Computed values

## TiSi₂ [No. 153], Sn_Si, 1/18 substitution
hybrid DFT (HSE06) results
density of states within about 0.4 eV of the Fermi energy: 0.316 states/eV per atom

## NdSbTe [No. 129]
hybrid DFT (HSE06) results
density of states within about 0.2 eV of the Fermi energy: 0.069 states/eV per atom
spin polarisation near the Fermi level: -11.08 %
maximum atom-resolved spin moment: 2.865 μ_B
measured: ordered moment 1.7 μB (for Nd, 1.8 K, neutron powder diffraction)

## HfTa₄C₅ [No. 87]
DFT (LDA) results
density of states within about 0.2 eV of the Fermi energy: 0.293 states/eV per atom

## K2NiF4-type Ba₂SnO₄
r2SCANh results
theoretical largest eigenvalue gap in the neighborhood of the Fermi level: 4.373 eV
theoretical energy gap between occupied and unoccupied states: 4.373 eV

## Cs₂MgCl₄ (100) surface [No. 139], 10.1 Å slab
hybrid DFT (HSE06) results
ionization potential: 6.52 eV

## L10 CoPt [No. 123]
DFT (r2SCAN) results
density of states within about 0.4 eV of the Fermi energy: 0.836 states/eV per atom
spin polarisation near the Fermi level: -63.23 %
maximum atom-resolved spin moment: 2.113 μ_B
measured: ordered moment 1.7 μB (for Co, on a powder)

## ordered Zr₀.₄Ti₀.₆C [No. 166], neutral V_Zr, pure-element reservoirs, 40-atom supercell
SevenNet-0 (machine-learned potential) results
E_f: 6.83 eV

## Pd₄Au₃ [No. 71]
optB88-vdW results
density of states within about 0.2 eV of the Fermi energy: 1.143 states/eV per atom

## Mg₄CuO₅ (110) surface [No. 139], 4.2 Å slab
hybrid DFT (HSE06) results
ionization potential: 5.58 eV

## MgHfFe₄ [No. 216], neutral Hf_Mg, calculated in a cell of 24 atoms
DFT (PBEsol) results
mean radial displacement of the defect's first coordination shell (positive outward): 0.010 angstrom
largest displacement magnitude among host-lattice atoms: 0.049 angstrom

## Zr₂InN MAX phase, P_N, 1/8 substitution
DFT (r2SCAN) results
substitution energy: 1.78 eV

## Sr₂Sn₂Bi, (110)-oriented film, roughly 9 angstroms thick, using the ordered phase's crystallographic axes, outermost tin atoms replaced by cadmium
DFT (r2SCAN) results
WF: 2.67 eV

## Ba₂SiO₄ (010) surface [No. 11], 14.2 Å slab
HSE12s results
remark: doubtful: it includes the strain energy of another functional's geometry
surface energy: 0.58 J/m2

## ordered Zr₂Ga₀.₅Al₀.₅ [No. 124], neutral Zr_Al, pure-element reservoirs, 24-atom supercell
hybrid DFT (HSE06) results
remark: doubtful: it includes the strain energy of another functional's geometry
E_f: 1.79 eV

## WAl₅ [No. 182]
r2SCAN+D3(BJ)-ATM results
density of states within about 0.4 eV of the Fermi energy: 0.179 states/eV per atom

## Hf₃Mn₂Ir [No. 123]
vdW-DF-cx results
density of states within about 0.4 eV of the Fermi energy: 0.826 states/eV per atom
spin polarisation near the Fermi level: -27.03 %
maximum atom-resolved spin moment: 0.391 μ_B